Q: What does DFT-r2SCAN give for the (10-10) surface plane of Fe6Ge2P (P-62m, hexagonal) (film thickness 16.4 Å)?
A: The surface energy is 1.52 J/m2.

Task: estimate the r2SCAN+rVV10 result for Ir3Rh (P63/mmc).
Answer: density of states within about 0.4 eV of the Fermi level 1.133 states/eV per atom

Task: estimate the v2-sregTM result for the (010) surface plane of Ni2SnY2 (Immm, orthorhombic) (film thickness 5.6 Å).
Answer: work function 3.83 eV

Task: estimate the MS0 result for neutral antisite gold on the vanadium sublattice (Au_V) in AuIrV6 (Pm-3, cubic) (32-atom simulation cell).
Answer: density of states within about 0.4 eV of the Fermi level 0.947 states/eV per atom

Q: What does DFT-PBEsol give for LaSiZn (I-4m2, tetragonal)?
A: The density of states within about 0.2 eV of the Fermi level is 0.584 states/eV per atom, the shear modulus (Hill average) is 59.04 GPa, the Young's modulus (Hill average) is 143.1 GPa, the elastic constant C11 is 144.2 GPa, the elastic constant C12 is 53.33 GPa and the elastic constant C13 is 42.51 GPa.

Task: estimate the r2SCAN+SOC result for V substituting for Nb in NbB2 (P-3m1) (1 in 18).
Answer: density of states within about 0.4 eV of the Fermi level 0.342 states/eV per atom

Task: estimate the LAK result for the (010) surface plane of Al2Te3 (Cc, monoclinic) (film thickness 12.7 Å) (remark: doubtful: it includes the strain energy of another functional's geometry).
Answer: surface energy 0.36 J/m2

Task: estimate the DFT (LDA) result for the (110) surface plane of IrRu (I4_1/amd, tetragonal) (film thickness 5.4 Å).
Answer: density of states within about 0.2 eV of the Fermi level 1.230 states/eV per atom

Task: estimate the DFT-r2SCAN result for a neutral vacant scandium site (Va_Sc) (site 2 of 3) in AsSc5Se4 (Immm, orthorhombic) (30-atom simulation cell).
Answer: density of states within about 0.4 eV of the Fermi level 0.491 states/eV per atom

Q: What does DFT (LDA) give for neutral antisite zirconium on the zinc sublattice (Zr_Zn) in RuZn3Zr2 (R-3m, rhombohedral) (24-atom simulation cell)?
A: The density of states within about 0.4 eV of the Fermi level is 0.859 states/eV per atom.

Task: estimate the GAM result for substitutional antimony on the lead site (Sb_Pb) (site 3 of 4) in Pb4Se2SnTe3 (Fmm2, orthorhombic) (1 of 12 replaced) (remark: doubtful).
Answer: substitution energy 1.53 eV

Q: What does MACE-MPA-0 (machine-learned potential) give for tetragonal GeO2?
A: The volume is 9.7 Å³/atom.
As measured, it has a volume of 9.20 Å³/atom (diffraction).

Task: estimate the r2SCAN+rVV10 result for a neutral Sn vacancy (next to 3 S) in Sn2SSe (R3m) (28-atom cell, from the pure elements) (remark: doubtful: it includes the strain energy of another functional's geometry).
Answer: defect formation energy 0.67 eV

Task: estimate the DFT-PBEsol result for substitutional molybdenum on the iron site (Mo_Fe) in Fe2Ge3Mn3 (P6_3/mcm, hexagonal) (1 of 8 replaced).
Answer: density of states within about 0.4 eV of the Fermi level 0.767 states/eV per atom, spin polarisation near the Fermi level -41.24 %, net spin moment of the cell 46.98 μB and largest spin moment on one atom 2.984 μB

Task: estimate the DFT-PBEsol result for the (100) surface plane of Ge3La3Pd (Imm2, orthorhombic) (film thickness 10.6 Å).
Answer: density of states within about 0.2 eV of the Fermi level 0.769 states/eV per atom

Task: estimate the HSEsol result for the (010) surface plane of Ca2O4V (Pbam, orthorhombic) (film thickness 13.7 Å).
Answer: net moment 0.14 μB/atom

Q: What does PET-OMat-S (machine-learned potential) give for CoGe3Ni3Zr2 (Amm2, orthorhombic)?
A: The shear modulus (Hill average) is 55.50 GPa, the Young's modulus (Hill average) is 149.0 GPa, the highest zone-centre vibration of the computed cell is 274.6 cm⁻¹, the Poisson's ratio (Hill average) is 0.342, the longitudinal speed of sound in a polycrystal is 5.341 km/s and the transverse speed of sound in a polycrystal is 2.615 km/s.

Q: What does DFT-PBEsol give for substitutional barium on the cesium site (Ba_Cs) in CsS3V (P-1, triclinic) (25% Ba substitution)?
A: The density of states within about 0.4 eV of the Fermi level is 0.335 states/eV per atom, the spin polarisation near the Fermi level is -4.27 %, the net spin moment of the cell is 0.972 μB and the largest spin moment on one atom is 0.655 μB.

Task: estimate the optB88-vdW result for the (100) surface plane of C2Hf2N3Nb3 (C2/m, monoclinic) (film thickness 13.8 Å).
Answer: work function 4.81 eV

Q: What does DFT-r2SCAN give for the (0001) surface of Pt3Ag2 (R-3m) (11.7 Å film)?
A: The surface energy is 1.19 J/m2.

Task: estimate the DFT-PBEsol result for the (100) surface of Ca3Mg2Al7 (C2/m) (13.8 Å film).
Answer: mean distance to the nearest neighbour 2.888 Å, distance between the film's outermost nuclei 12.70 Å and shortest distance between two atoms 2.758 Å

Q: What does DFT-r2SCAN give for substitutional hafnium on the tungsten site (Hf_W) (5-fold site) in alpha-La2O9W2 (1 of 4 replaced) (remark: doubtful: two programs disagree under PBEsol)?
A: The substitution energy is 1.31 eV.

Q: What does DFT-r2SCAN give for a neutral Ga-on-Si antisite in Sc5Ga2Si (Fmmm) (32-atom cell)?
A: The mean outward shift of the defect site's first shell of neighbours is 0.004 Å and the largest shift of a host atom is 0.025 Å.

Q: What does OFR2 give for a neutral Au vacancy in LaIrAuAl5 (Imm2) (32-atom cell, from the pure elements) (remark: doubtful: it includes the strain energy of another functional's geometry)?
A: The defect formation energy is 2.08 eV.